{"formula": "CuCr2O4", "sg": "I41/amd", "experiment": "bulk modulus = 152 GPa (powder, 300 K, diamond-cell X-ray diffraction in helium)", "xc": "r2SCAN+U", "bulk modulus B_0 [GPa]": 189}
{"formula": "FeAlSi2", "sg": "Cmcm", "xc": "r²SCAN", "bulk modulus B_0 [GPa]": 164}
{"formula": "hexagonal iron(III) fluoride", "sg": "P63/m, hexagonal", "experiment": "FeF3 (R-3c): bulk modulus = 14 GPa (time-of-flight neutron powder diffraction to 8.28 GPa)", "xc": "r2SCAN+U", "bulk modulus B_0 [GPa]": 20}
{"formula": "monoclinic Ti8C3N4", "sg": "C2/m, monoclinic", "xc": "r²SCAN", "bulk modulus B_0 [GPa]": 256}
{"formula": "B2 MnNi", "sg": "Pm-3m", "xc": "r²SCAN", "bulk modulus B_0 [GPa]": 150}
{"formula": "hexagonal Mn3Ge", "sg": "P63/mmc, hexagonal", "experiment": "bulk modulus = 65.9 GPa (hexagonal kagome, antiferromagnetic, single crystal, 300 K, resonant ultrasound spectroscopy)", "xc": "r²SCAN", "bulk modulus B_0 [GPa]": 70}
{"formula": "Ca3LaNi2Co2N4", "sg": "Cmm2", "xc": "r²SCAN", "bulk modulus B_0 [GPa]": 111}
{"formula": "SrZrO3", "sg": "P63/mmc", "experiment": "SrZrO3 (Pnma): bulk modulus = 157 GPa (powder, quoted from McKnight et al. and Knight and Bull)", "xc": "r²SCAN", "bulk modulus B_0 [GPa]": 123}
{"formula": "trigonal Be2V(PO4)2", "sg": "P-3c1, trigonal", "xc": "r2SCAN+U", "bulk modulus B_0 [GPa]": 138}
{"formula": "tetragonal Hf2W3Tc2Zn", "sg": "P4/mmm, tetragonal", "xc": "r²SCAN", "bulk modulus B_0 [GPa]": 217}
{"formula": "orthorhombic HfMoFeCo3Al2", "sg": "Pmm2, orthorhombic", "xc": "PBEsol", "bulk modulus B_0 [GPa]": 207}
{"formula": "trigonal FeAl3N4", "sg": "P3m1, trigonal", "xc": "r²SCAN", "bulk modulus B_0 [GPa]": 201}